Calculated properties

TaNb4Mo (Cmmm), +2% uniaxial strain along [100]
functional: HSE06 hybrid DFT
theoretical band-gap energy: 0.0 eV

intermetallic TiNbV₄ (F4̄3m, cubic)
functional: PET-OMat-S (machine-learned potential)
volume per atom: 15 Å³/atom

Cu2CdSiO4 (C2/m)
functional: DFT (PBEsol)
lowest zone-center optical phonon frequency (negative if imaginary): 87.32 cm⁻¹

CaPtAs₂O₈ (C2/m, monoclinic), (001) in-plane biaxial strain of +2%, no out-of-plane cell relaxation
functional: r2SCAN meta-GGA
strain energy: 6.053 meV/atom
avg. in-plane stress (+ = tension): 3.634 GPa

BaCaOS (P6₃mc, hexagonal)
functional: PBEsol+U+D4
εs: 10

Cu3AuI4 (P-43m)
functional: rSCAN
volume per atom: 29 Å³/atom

Li₄NCl (R3̄m, rhombohedral), (0001) plane strained biaxially by +1%
functional: PET-OMat-S (machine-learned potential)
volume per atom: 13 Å³/atom

SrCu₂GeP (I4mm, tetragonal)
functional: BEEF-vdW
N(E) within ~0.2 eV of EF: 0.244 states/eV per atom

TiPtS2Se2 (P-3m1), at 6 GPa
functional: r²SCAN+D3(BJ)
lowest zone-center optical phonon frequency (negative if imaginary): 54.69 cm⁻¹

NbIrLi (P-62m)
functional: HSE06 hybrid DFT
remark: doubtful: it includes the strain energy of another functional's geometry
E_f: -0.3 eV/atom

Mg₃ZnO₄ (magnesium zinc oxide) (Pm3̄m, cubic)
functional: GW (G0W0 from r²SCAN)
theoretical band-gap energy: 4.9 eV

Ti2ZnN (P63/mmc), +2.4% uniaxial strain along [1-100]
functional: DFT (PBEsol)
lowest zone-center optical phonon frequency (negative if imaginary): 82.44 cm⁻¹

Au₂SiS₃ (Cmc2₁, orthorhombic)
functional: r²SCAN+D3(BJ)-ATM
lowest zone-center optical phonon frequency (negative if imaginary): 35.90 cm⁻¹
orientationally averaged electronic relative permittivity εr,∞: 6.235
static refractive index n(0) averaged over directions: 2.497

HfZrO4 (Pmn21), +1.5% uniaxial strain along [100]
functional: DD-r²SCANH
theoretical direct gap Eg,dir: 5.350 eV

intermetallic Na₂InBi (Cmcm, orthorhombic)
functional: SevenNet-0 (machine-learned potential)
volume per atom: 30 Å³/atom

KNaCdS2 (P2/c), on the lattice of KAgCdS2
functional: HSE06 hybrid DFT
theoretical direct gap Eg,dir: 2.576 eV

InGaSTe (P1, triclinic)
functional: r²SCAN+D3(BJ)
cell parameter a: 4.019 Å
b: 5.393 Å
lattice parameter c: 5.771 Å
mass per unit volume: 5.093 g/cm³
average distance from each atom to its closest neighbor: 2.478 Å
average nearest-neighbor distance around S (CN = 3): 2.498 Å

InAlAsSb (Pmm2, orthorhombic), under uniaxial strain of +1.2% in the [010] direction
functional: DFT-LDA
theoretical band-gap energy: 0.0 eV

BaSrSn₂Se₄ (barium strontium tin selenide) (P2/m, monoclinic)
functional: rev-vdW-DF2
remark: doubtful
direction-averaged hole mass mh (harmonic mean): 0.308 m₀

MgZnGe₂P₄ (I4̄, tetragonal), same cell size and shape as MgCdGe₂P₄
functional: DFT (PBEsol)
lowest zone-center optical phonon frequency (negative if imaginary): 97.05 cm⁻¹

WMoO₄ (tungsten molybdenum oxide) (Cmmm, orthorhombic), under uniaxial strain of -1.5% in the [001] direction
functional: DFT (PBEsol)
volume per atom: 11 Å³/atom

Au₂HgSiS₃Se (Cm, monoclinic)
functional: DFT (PBEsol)
remark: doubtful: it relaxed to a cell whose proportions differ from the given one's by over 8%
E_f: -0.2 eV/atom

Mg3HgO4 (P3m1)
functional: DFT (PBEsol)
theoretical direct gap Eg,dir: 0.218 eV

CsCl-type VRu, (111) plane strained biaxially by -2%
functional: HSE06 hybrid DFT
volume per atom: 13 Å³/atom
experiment: unstrained VRu (Pm-3m): volume 13.37 Å³/atom (diffraction)